| Compound | Space group | System | Functional | Remark | Computed lowest direct band-gap energy E_dir [eV] | observed |
|---|---|---|---|---|---|---|
| As2S3 | - | sheet, +1% uniaxial strain in its plane, at right angles to a shortest lattice vector | PBEsol+D3 | - | 2.032 | - |
| Sn2OH2 | C2/m | +1.5% biaxial strain in the (010) plane, other dimensions held | HSE06@PBE | - | 0.795 | - |
| Ge2Se2SnTe | #44 | - | rev-vdW-DF2 | doubtful: the gap is so narrow that the bands may be crossed or inverted | 0.129 | - |
| CdMg2O4Zn | #123 | - | DFT (r2SCAN) | - | 3.034 | - |
| O8Si3Sn | #65 | under uniaxial strain of +2.4% in the [100] direction, other dimensions fixed | HSE06@PBE | - | 5.118 | - |
| 4H-tin disulfide | - | - | PBE+D3 | - | 1.324 | SnS2 (CdI2 type, P-3m1): smallest direct gap 2.88 eV (single crystal, forbidden direct transitions, optical absorption) |
| AlAsInP | #25 | -2% axial strain in the [100] direction | PBE0@PBE | - | 2.161 | - |
| WS2 | P63/mmc | on the lattice of WSe2 | rev-vdW-DF2 | - | 1.372 | WS2 (P63/mmc): smallest direct gap 1.97 eV (roughly, as the A exciton's energy, at an unstated temperature, by spectroscopic ellipsometry, on exfoliated multilayer flakes) |
| Cl12Cs4GeTi | #166 | - | DFT-PBE | - | 2.281 | - |
| YIn2Al2N5 | Cm | -2% uniaxial strain along [010] | RPBE | - | 1.408 | - |
| BaCaO6Ti2 | #25 | - | hybrid DFT (HSE06) | - | 4.188 | - |
| AlHgInO2Se2 | #5 | - | HSE06@PBE | - | 2.033 | - |
| KSbSe2 | #13 | +3% axial strain in the [001] direction | DFT-PBE | - | 1.256 | - |
| GePt2SiTi2 | #160 | +1.6% biaxial strain in (0001), no Poisson relaxation | optB88-vdW | - | 1.137 | - |
| C7Si | #215 | (001) in-plane biaxial strain of +1% | GW (G₀W₀@PBE) | - | 3.748 | - |
| NaLiS2 | P63/mmc | +3% biaxial strain in the (0001) plane | HSE06@PBE | - | 2.188 | - |
| CaCd2O4Zn | #6 | shear strain of +1.2% between the [010] and [001] directions | HSE06@PBE | - | 2.010 | - |
| AgCl2Cs | #164 | - | HSE06@PBE | - | 4.195 | - |
| Ga2AlSb3 | I-4m2 | - | DFT-PBE | doubtful: the gap is so narrow that the bands may be crossed or inverted | 0.130 | - |
| SnGe2N4 | P21/m | -1% biaxial strain in the (100) plane | PBE0@PBE | - | 3.306 | - |
| InGa2AlO6 | R3 | +1% biaxial strain in the (0001) plane | HSE06@PBE | - | 3.947 | - |
| AlInSb2 | #156 | - | DFT-PBE | - | 0.459 | - |
| SiGe | R-3m | +0.75% biaxial strain in the (0001) plane | GFN1-xTB (tight binding) | doubtful: the gap is so narrow that the bands may be crossed or inverted | 0.029 | - |
| cubic K3Sb | Fm-3m | on the lattice of K3Bi | DFT-PBEsol | - | 0.644 | K3Sb (cubic, Fm-3m): band gap 1.4 eV (p-type photocathode) |